DFT results

DFT (LDA) gives GeZrO₄ (Cmmm) a volume of 10.8 Å³ per atom. In experiments on GeZrO4 (I41/a), the volume is 10.41 Å³/atom (diffraction).
SevenNet-0 (machine-learned potential) gives BaLaAlO₄ (I4mm) a volume of 13.9 Å³ per atom.